{"formula": "PtZn₂Al", "sg": "P4/mmm, tetragonal", "xc": "BEEF-vdW", "volume [Å³/atom]": 14.9}
{"formula": "SrCuSF", "sg": "P4/nmm, tetragonal", "xc": "AM05", "volume [Å³/atom]": 16.6, "measured": "volume = 16.94 Å³/atom (diffraction)"}
{"formula": "Mg2Zn3SSe4", "sg": "R3m", "case": "-1.6% biaxial strain in the (10-10) plane", "xc": "r2SCAN", "volume [Å³/atom]": 23.0}
{"formula": "ordered Cd₀.₇₅Zn₀.₂₅Se", "sg": "Amm2, orthorhombic", "xc": "PBEsol", "volume [Å³/atom]": 26.6}
{"formula": "Sc₂GaAl₂N₅", "sg": "R3m, rhombohedral", "xc": "r2SCAN", "volume [Å³/atom]": 9.7}
{"formula": "Ga2AlNP2", "sg": "I-4m2", "xc": "PBEsol", "volume [Å³/atom]": 16.9}
{"formula": "Co₂RuSi₂", "sg": "I4/mmm, tetragonal", "case": "(001)-plane biaxial strain: +1%", "xc": "PBEsol", "volume [Å³/atom]": 12.1}
{"formula": "NiSn", "sg": "P63/mmc", "xc": "WC", "volume [Å³/atom]": 16.8, "measured": "volume = 18.18 Å³/atom (diffraction)"}